Task: estimate the DFT (r2SCAN) result for Si (space group C2/m, monoclinic) (+2% uniaxial strain along [100]) (remark: without LO-TO splitting).
Answer: top optical phonon 539 cm-1
In experiments on unstrained Si (diamond, Fd-3m), the highest zone-centre phonon is 519.5 cm⁻¹ (Raman).

Task: estimate the DFT (LDA) result for GaCd₂LiS₄ (space group I4̄2m, tetragonal) (-3% biaxial strain in the (001) plane).
Answer: volume 21.1 Å³/atom

Task: estimate the hybrid DFT (HSE06) result for Al₂BP₃ (space group P3m1, trigonal) (at 3 GPa).
Answer: computed band gap 1.72 eV

Q: What does DFT (r2SCAN) give for D022 Al₃Ti?
A: The elastic constant C13 is 50.13 GPa, the elastic constant C33 is 236.2 GPa, the elastic constant C44 is 104.5 GPa, the Poisson's ratio (Hill average) is 0.172, the longitudinal speed of sound in a polycrystal is 8.464 km/s and the transverse speed of sound in a polycrystal is 5.325 km/s.
When it is measured, the C13 is 45.5 GPa (tetragonal, single crystal), the C33 is 217.5 GPa (tetragonal, single crystal), the C44 is 92 GPa (tetragonal, single crystal) and the Poisson's ratio is 0.196 (ultrasonic pulse echo).

Q: What does DFT-PBEsol give for Al₄InSb₄P (space group Cm, monoclinic) (remark: doubtful)?
A: The static permittivity is 14.4.

Task: estimate the PBEsol+D3 result for Al₄InSb₅ (space group I4̄, tetragonal).
Answer: computed smallest direct gap 1.243 eV

Task: estimate the PBEsol+DMFT result for TiO₂ (space group P2₁/c, monoclinic) (on the lattice of HfO2) (remark: doubtful: a control may not isolate what it is meant to, or may not be quite as described).
Answer: computed band gap 3.89 eV
In the lab, unstrained TiO2 (anatase, I41/amd) shows a band gap of 3.3 eV.

Task: estimate the hybrid DFT (HSE06) result for NiRbCsO₂ (space group Cmcm, orthorhombic).
Answer: volume 25.1 Å³/atom

Task: estimate the hybrid DFT (HSE06) result for Cd3HgS2Se2 (space group R3m).
Answer: volume 27.3 Å³/atom

Q: What does MACE-MPA-0 (machine-learned potential) give for Au4SbPBi2 (space group I-4)?
A: The energy of formation is 0.05 eV/atom.

Task: estimate the MVS result for Ti3PtCo2 (space group P4/mmm).
Answer: density of states within about 0.2 eV of the Fermi level 0.734 states/eV per atom, spin polarisation near the Fermi level 48.92 % and largest spin moment on one atom 1.060 μB

Task: estimate the Stillinger-Weber (force field) result for CdHgSTe (space group R3m, rhombohedral).
Answer: shear modulus (Hill average) 20.77 GPa, Young's modulus (Hill average) 54.69 GPa, elastic constant C11 75.98 GPa, elastic constant C12 34.66 GPa, elastic constant C13 34.62 GPa and elastic constant C33 88.21 GPa

Task: estimate the DFT-PBEsol result for half-Heusler PtTiGe (space group F4̄3m, cubic) (+1% uniaxial strain along [001]) (remark: without LO-TO splitting).
Answer: top optical phonon 248 cm-1

Q: What does DFT-PBEsol give for BiCaSrSbO₆ (space group R3, rhombohedral)?
A: The elastic constant C44 is 51.66 GPa, the highest zone-centre vibration of the computed cell is 650.4 cm⁻¹, the Poisson's ratio (Hill average) is 0.306, the longitudinal speed of sound in a polycrystal is 5.559 km/s, the transverse speed of sound in a polycrystal is 2.941 km/s and the elastic Debye temperature is 402.5 K.

Q: What does DFT-PBEsol give for AlGa₆P₃Sb₄ (space group R3m, rhombohedral)?
A: The lowest optical phonon at the zone centre (negative if imaginary) is 28.69 cm⁻¹, the mean lattice thermal conductivity at 300 K is 13.66 W/(m K), the lattice thermal conductivity across the c axis at 300 K is 15.51 W/(m K), the lattice thermal conductivity along the c axis at 300 K is 9.961 W/(m K) and the mean lattice thermal conductivity at 300 K with a single isotope of each element is 13.88 W/(m K).

Task: estimate the AM05 result for η-Mn₃N₂.
Answer: density of states within about 0.4 eV of the Fermi level 0.519 states/eV per atom and largest spin moment on one atom 3.137 μB
In experiments on it, the ordered moment is 3.4 μB (for Mn, 11 K, neutron powder diffraction).

Q: What does DFT (r2SCAN) give for Ti2Si3C5 (space group Imm2) (remark: doubtful)?
A: The hole mass (harmonic mean over directions) is 0.773 m_e.

Task: estimate the mBJ result for Rb₄SSe (space group R3̄m, rhombohedral) (on the lattice of Cs4SSe).
Answer: computed band gap 3.83 eV

Q: What does r²SCAN+rVV10 give for HfPbO₃ (space group C2/m, monoclinic)?
A: The energy of formation is -2.78 eV/atom.

Q: What does DFT (LDA) give for HfMg₂O₄ (space group C2/m, monoclinic)?
A: The computed smallest direct gap is 3.797 eV.

Q: What does SevenNet-l3i5+D3(BJ) (machine-learned potential) give for AlInCu₂Se₄ (space group I4̄, tetragonal) (-0.75% biaxial strain in the (001) plane)?
A: The lowest optical phonon at the zone centre (negative if imaginary) is 49.72 cm⁻¹.

Task: estimate the DFT (LDA) result for InGeAlTe₃ (space group P3m1, trigonal).
Answer: computed band gap 0.00 eV

Q: What does PET-MAD-S 1.6 (machine-learned potential) give for ZnHgMg₂Se₄ (space group R3m, rhombohedral)?
A: The bulk modulus is 49 GPa.

Q: What does MACE-MPA-0+D3(BJ) (machine-learned potential) give for AuAlS2 (space group R-3m)?
A: The bulk modulus is 84 GPa.

Task: estimate the hybrid DFT (HSE06) result for Pd₃Pt₆ScY₂ (space group C2/m, monoclinic) (-0.75% biaxial strain in the (010) plane).
Answer: density of states within about 0.4 eV of the Fermi level 0.494 states/eV per atom, energy relative to the unstrained cell 1.963 meV/atom and mean in-plane stress, positive in tension -2.441 GPa

Task: estimate the hybrid DFT (HSE06) result for MnPtO4 (space group I41md).
Answer: computed band gap 1.37 eV

Task: estimate the HISS result for ZnCo₂Si (space group Cmmm, orthorhombic).
Answer: computed band gap 0.00 eV

Task: estimate the DFT (r2SCAN) result for AuSiAs (space group R3m, rhombohedral) (-3% uniaxial strain along [11-20]).
Answer: lowest optical phonon at the zone centre (negative if imaginary) 83.00 cm⁻¹, mean electronic relative permittivity 11.69 and long-wavelength refractive index (mean over directions) 3.420

Q: What does DFT (r2SCAN) give for hexagonal close-packed Ti (-2.4% uniaxial strain along [1-100])?
A: The volume is 17.1 Å³/atom.
As measured, unstrained Ti (P63/mmc) has a volume of 17.64 Å³/atom (diffraction).

Task: estimate the DFT (r2SCAN) result for Mg2STe (space group R-3m).
Answer: computed band gap 0.91 eV

Q: What does r²SCAN+D3(BJ) give for Ga2Se5 (space group C2/m)?
A: The volume is 24.9 Å³/atom.

Task: estimate the GW (G0W0 from PBEsol) result for wurtzite GaN (+2.4% uniaxial strain along [11-20]) (remark: doubtful: the result may have an error that comes from the set-up or the analysis).
Answer: computed smallest direct gap 2.905 eV
In the lab, unstrained GaN (hexagonal, P63mc) shows a band gap of 3.45 eV.